1. LiBaPt2Sn2 (space group P-3m1): DFT (r2SCAN) energy of formation -0.82 eV/atom
2. MgRu2Ge2 (space group P4/mbm): DFT (r2SCAN) energy of formation -0.25 eV/atom
3. KPbNpCl6 (space group P-31c): r2SCAN+U energy of formation -2.02 eV/atom
4. La2Rh3PdSn2 (space group P3m1): DFT (r2SCAN) energy of formation -0.79 eV/atom
5. Ca5RhAu4 (space group P4/mmm): DFT (r2SCAN) energy of formation -0.72 eV/atom
6. Ca4InSb (space group P4/mmm): DFT (r2SCAN) energy of formation -0.74 eV/atom
7. W6B4C (space group Pbam): DFT (r2SCAN) energy of formation -0.25 eV/atom
8. Cu3GeSeS3 (space group Cm): DFT (r2SCAN) energy of formation -0.40 eV/atom
9. CsNdMgTe3 (space group Cmcm): r2SCAN+rVV10 energy of formation -1.47 eV/atom
10. ZrF4 (space group Ccce): r2SCAN+rVV10 energy of formation -4.01 eV/atom; vs experiment: ZrF4 (C2/c): formation enthalpy = -1912.5 kJ/mol (298 K)
11. kingite (Al3(PO4)2F3·7H2O): r2SCAN+rVV10 energy of formation -1.99 eV/atom
12. Ti3V3Au2 (space group Pmm2): DFT (r2SCAN) energy of formation -0.27 eV/atom
13. C16H19NO2S (space group P-1): r2SCAN+rVV10 energy of formation -0.16 eV/atom
14. Li2Hg2TeO6 (space group C2/m): DFT (r2SCAN) energy of formation -1.19 eV/atom
15. Na4Y3ScTe8 (space group R-3m): r2SCAN+rVV10 energy of formation -1.53 eV/atom
16. La4ScTe7 (space group Cm): r2SCAN+rVV10 energy of formation -1.75 eV/atom
17. CsLuBeSe3 (space group Cmcm): r2SCAN+rVV10 energy of formation -1.63 eV/atom
18. L21 Co2MnAl: DFT (r2SCAN) energy of formation -0.36 eV/atom; vs experiment: Co2MnAl (alloy, Pm-3m): formation enthalpy = -110.4 kJ/mol, or -0.2861 eV/atom (298 K, high-temperature direct synthesis calorimetry)
19. MnSb3 (space group Pnma): DFT (r2SCAN) energy of formation -0.04 eV/atom
20. CdInF5 (space group C2/c): DFT (r2SCAN) energy of formation -2.62 eV/atom
21. LuScIn (space group P63/mmc): DFT (r2SCAN) energy of formation -0.45 eV/atom
22. IrPd5Zn6 (space group Cmmm): DFT (r2SCAN) energy of formation -0.55 eV/atom
23. LiC3O3N3H3Cl (space group R3m): r2SCAN+rVV10 energy of formation -0.92 eV/atom
24. Sr5FeMo4O15 (space group P1): r2SCAN+U energy of formation -2.59 eV/atom
25. Pa2NHSe2 (space group Ibam): DFT (r2SCAN) energy of formation -1.58 eV/atom
26. SrZr(PO4)2 (space group P-3m1): DFT (r2SCAN) energy of formation -3.04 eV/atom
27. Ca7Y (space group Fm-3m): DFT (r2SCAN) energy of formation 0.05 eV/atom
28. Mg8Al (space group I4/mmm): DFT (r2SCAN) energy of formation 0.02 eV/atom
29. La2Sc3Si4 (space group P2_1/c): DFT (r2SCAN) energy of formation -0.84 eV/atom
30. ScTi2Mn9 (space group R-3m): DFT (r2SCAN) energy of formation -0.03 eV/atom
31. C16H24Mn3N22O10 (space group P-1): r2SCAN+rVV10 energy of formation -0.31 eV/atom
32. CsPbRhCl6 (space group P312): r2SCAN+rVV10 energy of formation -1.37 eV/atom